According to PBE+U, KNi2ZnF7 in Imma has a volume of 12.9 Å³ per atom.
According to PET-OMat-S (machine-learned potential), NiRu in R-3m has a volume of 12.5 Å³ per atom.
At the PBEsol level, beta-tin nitride shows a volume of 16.6 Å³ per atom.
According to PBE, fcc palladium has a volume of 15.3 Å³ per atom. Measurements on Pd (Fm-3m) find a volume of 14.75 Å³/atom (diffraction).
According to PET-OMat-S (machine-learned potential), argutite (germanium dioxide) has a volume of 9.8 Å³ per atom. Measurements on GeO2 (P42/mnm) find a volume of 9.26 Å³/atom (diffraction).
At the PET-OMat-S (machine-learned potential) level, Ti2IrCo2Al in Amm2 (+0.75% (100) biaxial strain) shows a volume of 13.6 Å³ per atom.
According to PBEsol, Ga2AlP3 in Cmc21 (+1.6% (100) biaxial strain) has a volume of 20.7 Å³ per atom.
At the PBE level, D03 Mg3La shows a volume of 26.4 Å³ per atom. In experiments on it, the volume is 26.16 Å³/atom (diffraction).
According to PET-MAD-S 1.6 (machine-learned potential), In2FBr in P4/mmm has a volume of 29.9 Å³ per atom.
According to GFN1-xTB (tight binding), InGa2P3 in Imm2 (+2% (001) biaxial strain) has a volume of 23.8 Å³ per atom.
At the PET-OMat-S (machine-learned potential) level, calcium carbide-III shows a volume of 16.4 Å³ per atom. Measurements on CaC2 (P-1) find a volume of 16.32 Å³/atom (diffraction).
According to rVV10, magnesium oxide (MgO) in Fm-3m has a volume of 9.6 Å³ per atom. Experimentally, MgO (Fm-3m) has a volume of 9.34 Å³/atom (296 K, diffraction).
At the PBEsol level, Ag3CuCo2Sn2 in Amm2 (+1.5% uniaxial strain along [100]) shows a volume of 15.7 Å³ per atom.
At the PET-MAD-S 1.6 (machine-learned potential) level, m-hafnium oxide (at 3 gigapascals) shows a volume of 11.4 Å³ per atom. In experiments on HfO2 (P21/c) at ambient pressure, the volume is 11.53 Å³/atom (diffraction).
At the r2SCAN level, lithium metathiogermanate (Li2GeS3) in Cc shows a volume of 20.3 Å³ per atom.
At the PBEsol level, InAl3O6 in Cm (-2.25% (100) biaxial strain) shows a volume of 10.4 Å³ per atom.
According to rVV10, alpha-tin monosulfide in Pnma has a volume of 25.9 Å³ per atom. In experiments on it, the volume is 24.54 Å³/atom (diffraction).
According to PBEsol, TiTaGeSi3 in C222 has a volume of 14.4 Å³ per atom.
At the PBE level, K2Pb2PSb in P3m1 shows a volume of 36.1 Å³ per atom.
According to PBEsol, InGa3P2As2 in Pmm2 has a volume of 22.6 Å³ per atom.
At the MACE-MPA-0 (machine-learned potential) level, K2La2Ti3O10 in I4/mmm (-0.8% biaxial strain in the (110) plane) shows a volume of 13.4 Å³ per atom.
According to MACE-MPA-0+D3(BJ) (machine-learned potential), 3R-tungsten disulfide (uniaxial strain ε = -0.8% along [11-20]) has a volume of 17.6 Å³ per atom. Measurements on unstrained WS2 (R3m) find a volume of 17.74 Å³/atom (diffraction).
According to PBEsol, beta-silicon nitride in P63/m (uniaxial strain ε = +2% along [0001]) has a volume of 10.6 Å³ per atom. In experiments on unstrained Si3N4 (P63/m), the volume is 10.39 Å³/atom (150 K, diffraction).
At the LDA level, tetragonal PbTiO3 in P4mm shows a volume of 12.1 Å³ per atom. Measurements on it find a volume of 12.68 Å³/atom (298 K, diffraction).
At the rev-vdW-DF2 level, boron phosphide (BP) in P63/mmc shows a volume of 15.9 Å³ per atom. When BP (F-43m) is measured, the volume is 11.77 Å³/atom (diffraction).
According to PET-MAD-S 1.6 (machine-learned potential), Sn3GeO8 in Immm (uniaxial strain ε = +0.75% along [010]) has a volume of 11.5 Å³ per atom.
At the PBEsol level, Ti2NbCo9 in Cmmm (uniaxial strain ε = +2.4% along [100]) shows a volume of 11.2 Å³ per atom.
According to SevenNet-0 (machine-learned potential), Sn2LaTaO6 in Pmm2 has a volume of 17.6 Å³ per atom.
At the SevenNet-0+D3(BJ) (machine-learned potential) level, TiSi3O8 in C2 shows a volume of 16.9 Å³ per atom.
According to CHGNet 0.3.0 (machine-learned potential), paraelectric lithium tantalate (uniaxial strain ε = +2% along [0001]) has a volume of 11.1 Å³ per atom. When unstrained LiTaO3 (R3c) is measured, the volume is 10.57 Å³/atom (293 K, diffraction).
According to PBEsol, TaNbCN in P4/mmm (+2.4% biaxial strain in the (001) plane) has a volume of 11.2 Å³ per atom.
According to SevenNet-l3i5 (machine-learned potential), RuOS in Pmn21 (-0.8% (001) biaxial strain) (remark: doubtful: it relaxed to a cell whose proportions differ from the given one's by over 8%) has a volume of 13.1 Å³ per atom.